{"compound": "Fe₁₃Ge₃", "space_group": "Pm3̄m, cubic", "method": "SevenNet-0 (machine-learned potential)", "volume per atom [Å^3/atom]": 11.8}
{"compound": "zinc-blende SiGe", "space_group": "F-43m", "method": "LDA", "volume per atom [Å^3/atom]": 20.8}
{"compound": "In₂GaAl₃N₆", "space_group": "P3m1, trigonal", "system": "at 10 GPa", "method": "PBE", "electron band mass [m_0]": 0.20}
{"compound": "wurtzite AlSb", "method": "PBE", "volume per atom [Å^3/atom]": 30.2, "experimental value": "AlSb (F-43m): volume 28.86 Å³/atom (diffraction)"}
{"compound": "Sn₂CGe", "space_group": "R3m, rhombohedral", "method": "LDA", "volume per atom [Å^3/atom]": 21.8}
{"compound": "MoSTe", "space_group": "P3m1, trigonal", "system": "+1.5% biaxial strain in the (0001) plane", "method": "rev-vdW-DF2", "volume per atom [Å^3/atom]": 22.0}
{"compound": "TaTiN₂", "space_group": "P6̄, hexagonal", "method": "PBEsol", "volume per atom [Å^3/atom]": 10.7}
{"compound": "Ge₅Sn", "space_group": "R32, rhombohedral", "method": "PBE", "electronic DOS in a window of about ±0.2 eV centered on the Fermi energy [states/eV per atom]": 0.470}
{"compound": "CoRu₃Si₈", "space_group": "Pm3̄m, cubic", "method": "PET-OMat-S (machine-learned potential)", "min. optical phonon freq. at Γ (imag. as negative) [cm-1]": -75.96}
{"compound": "Si₅C₃Ge₂", "space_group": "P3m1, trigonal", "method": "r²SCAN", "electronic DOS in a window of about ±0.2 eV centered on the Fermi energy [states/eV per atom]": 0.209}
{"compound": "WN", "space_group": "Fm-3m", "method": "r²SCAN", "electronic DOS in a window of about ±0.2 eV centered on the Fermi energy [states/eV per atom]": 0.647, "Fermi-surface average of v_F [10⁵ m/s]": 8.204, "energy relative to wurtzite [meV per atom]": 447.5}
{"compound": "CsTlBr₃", "space_group": "Fm3̄m, cubic", "method": "LDA", "calculated minimum direct energy gap [eV]": 0.981}
{"compound": "CaSrO₄", "space_group": "I422, tetragonal", "method": "PBEsol", "volume per atom [Å^3/atom]": 12.4}
{"compound": "PbSrHf₂O₆", "space_group": "P4/mmm, tetragonal", "system": "at 3 GPa", "method": "PBE", "min. optical phonon freq. at Γ (imag. as negative) [cm-1]": -81.33}
{"compound": "HgSnCl₄", "system": "freestanding sheet", "method": "HSE03", "valence band maximum below the vacuum level [eV]": 7.36}
{"compound": "La₃Ni₂O₇", "space_group": "Cmcm, orthorhombic", "method": "PBE+U", "volume per atom [Å^3/atom]": 12.9, "experimental value": "volume 12.56 Å³/atom (diffraction)"}
{"compound": "Sr₂HfZrO₆", "space_group": "Fm3̄m, cubic", "system": "at 3 GPa", "method": "r²SCAN", "volume per atom [Å^3/atom]": 13.8}
{"compound": "4H-SiC", "method": "SevenNet-0 (machine-learned potential)", "enthalpy of formation [eV per atom]": -0.28, "experimental value": "formation enthalpy -66.6 kJ/mol (4H)"}
{"compound": "Al2NP", "space_group": "P3m1", "system": "at 20 GPa", "method": "PBEsol", "volume per atom [Å^3/atom]": 13.1}
{"compound": "W₃VS₈", "space_group": "Pmm2, orthorhombic", "system": "+1.6% uniaxial strain along [100]", "method": "PBE+D3(BJ)", "calculated VBM–CBM gap [eV]": 0.00}
{"compound": "KLaTi₂O₆", "space_group": "I4̄2m, tetragonal", "method": "PBEsol", "min. optical phonon freq. at Γ (imag. as negative) [cm-1]": -45.88, "mean high-frequency relative permittivity": 6.660, "polarization-averaged long-wavelength refractive index": 2.581}
{"compound": "ZnGeN2", "space_group": "R-3m", "method": "MACE-MPA-0 (machine-learned potential)", "enthalpy of formation [eV per atom]": 0.20}
{"compound": "Si₃TiO₈", "space_group": "P4̄3m, cubic", "method": "PBE0", "calculated VBM–CBM gap [eV]": 4.90}
{"compound": "HfTaSiO₆", "space_group": "Imm2, orthorhombic", "system": "on the lattice of HfTaTiO6", "method": "r²SCAN", "average nearest-neighbor distance ⟨d_NN⟩ [Å]": 1.977, "⟨d⟩ from the Si site to its 8 NNs [Å]": 2.144}